Simulation summary

YFeCu (space group Imma) by PBE -> formation energy -0.1 eV/atom
MoTiCSi (space group No. 160) by PET-MAD-S 1.6 (machine-learned potential) -> formation energy -0.5 eV/atom
In2Al2NSb3 (space group R3m) by PET-OMAD-S (machine-learned potential) -> volume 26 Å³/atom
c-boron nitride, +3% biaxial strain parallel to (111) by B3LYP -> calculated smallest direct gap 10.34 eV; vs measured: BN (hexagonal (h-BN), P63/mmc): smallest direct gap = 6.4 eV (film, 300 K, photocurrent spectroscopy)